{"compound": "CuInAsCl", "space_group": "R3m", "method": "MACE-MPA-0 (machine-learned potential)", "ΔHf [eV per atom]": -0.28}
{"compound": "tetragonal GaCo₂Ti", "space_group": "P4/mmm", "method": "PBEsol", "ΔHf [eV per atom]": -0.48, "measured": "GaCo2Ti (Fm-3m): formation enthalpy -217 kJ/mol (give or take 0.027, at 298 K, by direct synthesis calorimetry)"}
{"compound": "SnGeSTe", "space_group": "R3m", "method": "rSCAN", "remark": "doubtful: it includes the strain energy of another functional's geometry", "ΔHf [eV per atom]": -0.19}
{"compound": "GeSb2SeTe3", "space_group": "Imm2", "method": "PBEsol", "ΔHf [eV per atom]": -0.05}
{"compound": "cubic BZO", "space_group": "Pm3̄m", "system": "Pm-3m starting model", "method": "SevenNet-0 (machine-learned potential)", "ΔHf [eV per atom]": -3.27, "measured": "formation enthalpy -423.2 kcal/mol (298 K)"}
{"compound": "La5YO9", "space_group": "R3", "method": "LAK", "remark": "doubtful: it includes the strain energy of another functional's geometry", "ΔHf [eV per atom]": -3.80}
{"compound": "rock-salt aluminum antimonide", "method": "WC", "ΔHf [eV per atom]": 0.01, "measured": "AlSb (zincblende, F-43m): formation enthalpy -0.26 eV/atom (300 K)"}
{"compound": "trigonal VTa₂C₃", "space_group": "P3̄m1", "method": "PET-OMat-S (machine-learned potential)", "ΔHf [eV per atom]": -0.56}
{"compound": "Cs2EuAs5", "space_group": "Cmc21", "method": "PBE+U", "ΔHf [eV per atom]": -0.48}
{"compound": "monoclinic AlIn₂ScN₄", "space_group": "C2/m", "method": "r2SCAN", "ΔHf [eV per atom]": -0.74}
{"compound": "tetragonal NbRuPb₂O₆", "space_group": "P4/mbm", "method": "MACE-MPA-0 (machine-learned potential)", "ΔHf [eV per atom]": -1.68}
{"compound": "orthorhombic CuCoTi", "space_group": "Imma", "method": "PBEsol", "ΔHf [eV per atom]": -0.16}
{"compound": "B1-MoN", "space_group": "Fm-3m", "method": "SevenNet-0 (machine-learned potential)", "ΔHf [eV per atom]": -0.20, "measured": "MoN (phase not stated): formation enthalpy -17 kcal/mol"}
{"compound": "ScInAl2N4", "space_group": "P3m1", "method": "PBE", "remark": "doubtful: it includes the strain energy of another functional's geometry", "ΔHf [eV per atom]": -0.99}
{"compound": "monoclinic GeSi₃O₈", "space_group": "C2", "method": "PBE", "ΔHf [eV per atom]": -2.29}
{"compound": "NbW2CN2", "space_group": "P3m1", "method": "WC", "remark": "doubtful: it includes the strain energy of another functional's geometry", "ΔHf [eV per atom]": -0.57}
{"compound": "tetragonal Co₂FeBe", "space_group": "P4/mmm", "method": "PBEsol", "ΔHf [eV per atom]": -0.13}
{"compound": "B1 zinc(II) oxide", "method": "SevenNet-0 (machine-learned potential)", "ΔHf [eV per atom]": -1.34, "measured": "ZnO (P63mc): formation enthalpy -348.11 kJ/mol (298 K)"}
{"compound": "HAsSe3", "space_group": "R-3", "method": "PBE+D3", "ΔHf [eV per atom]": 0.24}
{"compound": "trigonal BNbC₂", "space_group": "P3m1", "method": "PBE", "ΔHf [eV per atom]": 0.56}
{"compound": "rhombohedral YAlO₃ (yttrium orthoaluminate)", "space_group": "R3̄", "method": "SevenNet-0 (machine-learned potential)", "ΔHf [eV per atom]": -3.20, "measured": "YAlO3 (perovskite, Pnma): formation enthalpy -1813.4 kJ/mol (298 K)"}
{"compound": "monoclinic Nb₂TaC₃", "space_group": "C2/m", "method": "r2SCAN", "ΔHf [eV per atom]": -0.60}
{"compound": "TaV3Si3Ge", "space_group": "Pm", "method": "vdW-DF-cx", "remark": "doubtful: the cells may differ in a second way, such as a distortion that only some of them made, so their differences needn't come from the stated change", "ΔHf [eV per atom]": -0.29}
{"compound": "tetragonal Ga₂AlYN₄", "space_group": "I4̄", "method": "PET-OMat-S+D3(BJ) (machine-learned potential)", "ΔHf [eV per atom]": -0.99}